Formula & Space group & Theory & Calculated E_gap [eV] & experiment \\
\hline
ZnCrF6 & R-3 & PBEsol & 0.00 & - \\
strontium cyanate & #161 & HSE06 & 5.38 & - \\
potassium monoxide & #62 & HSE06+D3 & 4.10 & - \\
barium zirconium trisilicate & #188 & HSE06 & 6.57 & - \\
zircon-type calcium chromate(VI) & - & r2SCAN+rVV10 & 2.57 & - \\
sinhalite (MgAlBO4) & - & HSE06 & 8.25 & - \\
Li10AuN3 & #47 & r2SCAN+rVV10 & 0.37 & - \\
YCo2B2C & #139 & r2SCAN & 0.00 & - \\
CuGaGe2P4 & #25 & HSE06 & 0.00 & - \\
SrVO3F & Pnma & HSE06 & 4.44 & - \\
SnBrF & #62 & HSE06 & 3.32 & - \\
CsAl3O5 & #15 & DD-r2SCANH with spin-orbit coupling & 8.07 & - \\
Li2NH & P21/m & HSE06 & 4.25 & - \\
ScPt3H & #221 & r2SCAN & 0.00 & - \\
TiNbC2 & #166 & r2SCAN & 0.00 & - \\
Ca2NiAs & #38 & r2SCAN & 0.00 & - \\
SnH2·NH3·H2O & #4 & HSE06 & 3.05 & - \\
NaBr2 & #139 & r2SCAN+rVV10 & 0.00 & - \\
CaSnP2S6 & #4 & HSE06 & 2.85 & - \\
potassium hexafluoronickelate & #225 & HSE06 & 4.57 & - \\
K4Ge2SiTe6 & #1 & PBEsol & 1.32 & - \\
Ba2PoO4 & #139 & HSE06 & 0.89 & - \\
BaPtSb & #194 & r2SCAN & 0.00 & BaPtSb (P-6m2): band gap 0 eV (a metal, no gap) \\
K2AgAsCl6 & Fm-3m & HSE06 & 1.95 & - \\
Ca5Al2Sb6 & #55 & HSE06 & 0.63 & optical gap 0.65 eV (Ca5Ga2As6 type, optical absorption) \\
AgInTe2 & Pmc21 & HSE06 & 0.77 & AgInTe2 (I-42d): band gap 1.0 eV (bulk) \\
Li2CaHfS4 & #5 & r2SCANh & 2.99 & - \\
Ac2Br3ClF2 & #156 & HSE06 & 5.53 & - \\
Ca(SCN)2 & C2/m & HSE06 & 3.86 & - \\
BeSbAs & Pna21 & r2SCAN & 0.37 & - \\
Ca2H3Br & #166 & DD-r2SCANH with spin-orbit coupling & 1.83 & - \\
Na2MgSiS4 & #82 & DD-r2SCANH & 5.74 & - \\